{"compound": "BaSrPdGa", "space_group": "R3m", "method": "HSE06", "lowest zone-center optical phonon frequency (negative if imaginary) [cm⁻¹]": 50.35}
{"compound": "Ba4AsSe2I", "space_group": "P2/m", "method": "PBEsol", "bulk elastic modulus [GPa]": 35}
{"compound": "NiCs2F5", "space_group": "P4/mmm, No. 123", "system": "ε = -3.6% along [001], all other strain components zero", "method": "sX-LDA", "computed bandgap energy [eV]": 3.43}
{"compound": "Pt3SeS5", "space_group": "R3, No. 146", "method": "SCAN+rVV10", "computed bandgap energy [eV]": 0.88}
{"compound": "Al6PAs3Sb2", "space_group": "P3m1, No. 156", "system": "at the lattice parameters of Ga6PAs3Sb2", "method": "HISS", "computed min. direct gap [eV]": 1.532}
{"compound": "LaYSi2", "space_group": "Amm2, No. 38", "method": "HSE12", "computed bandgap energy [eV]": 0.00}
{"compound": "TlSrBaRbI6", "space_group": "R3, No. 146", "method": "PBEsol", "Hill shear modulus [GPa]": 3.26, "E_VRH [GPa]": 9.07, "single-crystal elastic constant C11 [GPa]": 20.67, "single-crystal elastic constant C12 [GPa]": 14.62, "single-crystal elastic constant C13 [GPa]": 11.99, "single-crystal elastic constant C33 [GPa]": 13.66}
{"compound": "CsBa2O6I", "space_group": "R3", "method": "TASK", "electron effective mass [mₑ]": 1.54}
{"compound": "potassium zinc chloride (K2ZnCl4)", "space_group": "I4/mmm, No. 139", "experiment": "K2ZnCl4 (Pna21): volume = 28.69 Å³/atom (diffraction)", "method": "BEEF-vdW", "mean atomic volume [Å³/atom]": 28.2}
{"compound": "Al2B5N6P", "space_group": "R3m", "method": "PBEsol", "remark": "without LO-TO splitting", "maximum zone-center phonon frequency (no LO-TO splitting) [cm⁻¹]": 1182}
{"compound": "ZnBe3SeTe3", "space_group": "R3m, No. 160", "method": "PBEsol", "remark": "without LO-TO splitting", "maximum zone-center phonon frequency (no LO-TO splitting) [cm⁻¹]": 533}
{"compound": "Ca2BaI4Br2", "space_group": "C2, No. 5", "method": "TASK", "hole effective mass (harmonic mean over directions) [mₑ]": 2.772}
{"compound": "CdNa2Cl4", "space_group": "Cmmm, No. 65", "system": "at the lattice parameters of Na2MgCl4", "method": "r2SCAN", "static dielectric constant ε_0": 5.2}
{"compound": "Al4Si4As3P", "space_group": "Cm, No. 8", "method": "r2SCAN", "formation energy [eV/atom]": -0.37}
{"compound": "MgBa2F6", "space_group": "I4/mmm, No. 139", "method": "HISS", "computed bandgap energy [eV]": 10.00}
{"compound": "HfSTe", "space_group": "R-3m, No. 166", "method": "PBEsol+SOC", "N(E) within ~0.2 eV of E_F [states/eV per atom]": 0.244}